| formula | symmetry | case | measured | functional | remark | result |
|---|---|---|---|---|---|---|
| ordered NbAs0.5P0.5 | No. 8 | +2% uniaxial strain along [100] | - | PBE | - | lattice parameter a 12.31 Å; lattice constant b 3.381 Å; length of lattice vector c 6.815 Å; calculated density 7.127 g/cm3; average distance from each atom to its closest neighbor 2.565 Å; minimum first-shell coordination distance d_min of Nb 2.536 Å |
| Ba2InTaO6 | No. 123 | - | - | r2SCAN | - | theoretical bandgap energy 1.08 eV |
| InGa5P3As3 | No. 8 | -2.25% biaxial strain in the (001) plane | - | LDA | - | me* 0.10 mₑ |
| NiCu2Al | P2/m | - | - | PBEsol | - | mean atomic volume 11.7 A^3/atom |
| SnGeN2 | R3m | - | - | PBE | - | calculated density 5.085 g/cm3; average distance from each atom to its closest neighbor 1.969 Å; lattice parameter a 3.200 Å; Sn-site bond length averaged over the 4 nearest neighbours 2.450 Å |
| ordered Sn0.25Si0.25Ge0.5 | No. 157 | - | - | PET-OMat-S (machine-learned potential) | - | mean atomic volume 25.9 A^3/atom |
| SrSn3 | No. 221 | - | - | PBE | doubtful | D(E) averaged from about 0.2 eV below to about 0.2 eV above EF 0.370 states/eV per atom; average Fermi velocity 4.778 10⁵ m/s |
| Li4TaRh3O8 | No. 166 | - | - | vdW-DF2 | - | magnetization M 0.12 μB per atom |
| cotunnite-type BaH2 | - | - | formation enthalpy -40.9 kcal/mol (298 K) | r2SCAN | - | formation energy -0.63 eV/atom |
| AsPSeTe2 | No. 160 | - | - | PET-OMAD-S+D3(BJ) (machine-learned potential) | - | formation energy -0.01 eV/atom |
| ordered PbZr0.5Ti0.5O3 | No. 25 | +2.4% biaxial strain in the (010) plane | - | PBE | - | ΔE vs. the undeformed cell 6.217 meV atom⁻¹; avg. in-plane stress (+ = tension) 2.867 GPa |
| trigonal Te | No. 152 | -0.5% biaxial strain in the (0001) plane | unstrained Te (P3121): volume 33.99 Å³/atom (diffraction) | r2SCAN | - | mean atomic volume 35.8 A^3/atom |
| InBAsSb | No. 160 | - | - | PBE | - | mean atomic volume 23.8 A^3/atom |
| PbSnSTe | R3m | at 0.5 GPa | - | PBE | without LO-TO splitting | highest Γ-point phonon frequency 160 cm-1 |
| V6As5P | No. 189 | - | - | PBEsol | - | lattice parameter a 5.547 Å; length of lattice vector c 6.469 Å; calculated density 6.851 g/cm3; average distance from each atom to its closest neighbor 2.420 Å; minimum first-shell coordination distance d_min of V 2.388 Å; longest V bond length in the first coordination shell 2.498 Å |
| ordered CoGe0.25Si0.75 | No. 4 | +0.5% uniaxial strain along [001] | - | GFN1-xTB (tight binding) | - | ΔE vs. the undeformed cell 0.169 meV atom⁻¹; σ (uniaxial, tension positive) 0.903 GPa |